Computed values

Cu2In2S3Se (C2), neutral Se_{S} center (site 2 of 2), vs. pure elements, 32 atoms/cell by r2SCAN+D3(BJ)+SOC (remark: doubtful: it includes the strain energy of another functional's geometry) → formation energy 0.35 eV
CaBi2O6 (Pmn21) by r2SCAN → length of lattice vector a 8.013 Å, b-axis length 5.808 Å, cell parameter along the c axis 5.559 Å, volumetric mass density 7.111 g/cm3, average nearest-neighbour interatomic distance 2.117 Å, Ca–neighbour distance averaged over the 6 closest atoms 2.389 Å
Hf3Nb2Al3 (P63/mcm), Sc_{Nb} center, with 12.5% scandium by PBEsol → length of lattice vector a 8.016 Å, cell parameter along the c axis 5.347 Å, average distance from the impurity site to the 8 nearest atoms 2.799 Å, atomic volume change ΔΩ/Ω_0 0.924 %
α-GeSe by HSE06@PBE → calculated band-gap energy 1.16 eV; vs expt.: band gap = 1.0 eV (single crystal, optical absorption)
Bi2O2Se(100) slab (I4/mmm), 3.9 Å thick by PBE0 → calculated min. direct gap 2.983 eV
tetragonal SnO by r2SCAN+D3(BJ) → DOS within ~0.4 eV of E_F 0.038 states/eV per atom
In6P3BiSb2 (Cm) by LDA → DOS within ~0.4 eV of E_F 0.099 states/eV per atom
InAlN2(11-20) slab (P3m1), 5.0 Å thick by PBEsol → calculated band-gap energy 0.70 eV; vs expt.: Al0.5In0.5N (alloy, wurtzite, P63mc): optical gap = 2.56 eV (film, sputtered on sapphire, degenerate n-type 10^20-10^21 cm-3, Burstein-Moss shifted)
AlBN2 (P3m1) by PBEsol → formation energy from the elements -1.07 eV atom⁻¹
Ti2AlN (P63/mmc), neutral O_{i} center, simulation box of 32 atoms by PBE → DOS within ~0.4 eV of E_F 0.420 states/eV per atom
D023 ZrAl3 (I4/mmm), Pb substituting for Al (site 1 of 3), 1 in 30 by LDA → DOS within ~0.4 eV of E_F 0.273 states/eV per atom
NbW (Cmmm), (100) surface, 6.4 Å film by WC → calculated band-gap energy 0.00 eV
HfSnO4(100) slab (Cmmm), 6.8 Å thick by PBE → surface energy 0.75 J m-2
Sn2Ge5Si (R3m), neutral V_{Si} center, simulation box of 32 atoms by r2SCAN → DOS within ~0.4 eV of E_F 0.183 states/eV per atom
TiTaC2 (R-3m) by r2SCAN+SOC (remark: doubtful: it includes the strain energy of another functional's geometry) → formation energy from the elements -0.92 eV atom⁻¹
CuGaAsCl(010) slab (Cc), 3.9 Å thick by PBE+D4 (remark: doubtful: it includes the strain energy of another functional's geometry) → surface energy 0.34 J m-2
Pd7Ga3 (C2/m), In_{Pd} center (site 4 of 4), with 7.14% indium by optB86b-vdW → DOS within ~0.4 eV of E_F 0.327 states/eV per atom
Ge5Si (Imm2) by GLLB-SC → calculated band-gap energy 0.66 eV
TaS2 (R-3m), sheet, 3 layers by WC (remark: doubtful: the differences between the cells may be largely numerical noise or rounding) → DOS within ~0.2 eV of E_F 0.486 states/eV per atom
Ge3C, (11-20)-oriented film, film thickness ~7 Å by PBEsol → ionization potential 4.52 eV
Al3PAs2(11-20) slab (P3m1), 8.0 Å thick by PBE → surface energy 0.74 J m-2
Ni4AuCuSn2 (R-3m), Cd_{Sn} center, on 1 of 8 sublattice sites by r2SCAN → substitutional energy 0.54 eV
Zr2InC MAX phase(10-10) slab (P63/mmc), 14.4 Å thick by r2SCAN → DOS within ~0.2 eV of E_F 0.481 states/eV per atom
Ga4Sc2AlInO12 (P1) by PBEsol → formation energy from the elements -2.39 eV atom⁻¹